Relaxed structures from a DFT study of AlAs (F-43m) with Be on 6.25% of the Al sites (1.4×10²¹ cm⁻³); periodic array of neutral dopants, at the undoped r2SCAN lattice

They can include metastable forms, forms that only their symmetry keeps from distorting, and reference structures, such as a clean host or a free molecule. Many lattices were held, and may come from another functional.

A doped cell (Al15BeAs16), relaxed in r2SCAN on the undoped crystal's lattice:
{"group": "I-43m", "cell": {"a": 11.357}, "sites": [["Al", "6b", 0, 0, 0.5], ["Al", "24g", 0.0019, 0.2472, 0.2472], ["As", "8c", 0.1177, 0.1177, 0.1177], ["As", "24g", 0.1254, 0.3744, 0.3744], ["Be", "2a", 0, 0, 0]]}
